PbSnS2 in Imma, orthorhombic by MACE-MPA-0 (machine-learned potential) → average volume per atom 26.2 Å^3/atom
As8Se3S in P3m1, trigonal by PBE+D3(BJ) → average volume per atom 20.9 Å^3/atom
WMo3Se6Te2 in P3m1, trigonal, +2% strain applied along the [1-100] axis by rev-vdW-DF2 → average volume per atom 21.9 Å^3/atom
ScGe2SbTe5 in P3m1 by rev-vdW-DF2 → average volume per atom 29.2 Å^3/atom
Ca2SrTi3O9 in Amm2, orthorhombic by rigid-ion Morse (force field) (remark: doubtful) → average volume per atom 11.6 Å^3/atom
Tl2LiFeF6 in P-3m1, trigonal by PBE+U → average volume per atom 16.3 Å^3/atom
Sn4PbGeS6 in C2/m, monoclinic by r2SCAN → average volume per atom 24.7 Å^3/atom
Bi2PbHfO6 in R-3, rhombohedral, under 3 GPa pressure by SevenNet-l3i5+D3(BJ) (machine-learned potential) → average volume per atom 15.7 Å^3/atom
TiTaCu2 in Pmm2, orthorhombic by PBE → average volume per atom 15.1 Å^3/atom
zinc tin nitride in P3m1, trigonal by SevenNet-l3i5 (machine-learned potential) → average volume per atom 14.1 Å^3/atom
Ni2GeSi in Pmc21, orthorhombic, biaxial ε∥ = +1%, (010) plane by PBE → average volume per atom 13.1 Å^3/atom
tungsten mononitride in P63mc, hexagonal, biaxial ε∥ = -2.4%, (0001) plane by PBEsol → average volume per atom 11.2 Å^3/atom; vs experiment: unstrained WN (P-6m2): volume = 10.23 Å³/atom (diffraction)
HfZrN2 in P-6m2, hexagonal by optB88-vdW → average volume per atom 11.8 Å^3/atom
SnGe in F-43m, cubic by SevenNet-l3i5 (machine-learned potential) → average volume per atom 28.9 Å^3/atom
copper(II) sulphide in P42/mmc, tetragonal, under 20 GPa pressure by PBE → average volume per atom 15.2 Å^3/atom; vs experiment: CuS (P63/mmc) at ambient pressure: volume = 16.96 Å³/atom (295 K, diffraction)
Ga2PAs in P3m1, trigonal by PET-OMat-S (machine-learned potential) → average volume per atom 22.3 Å^3/atom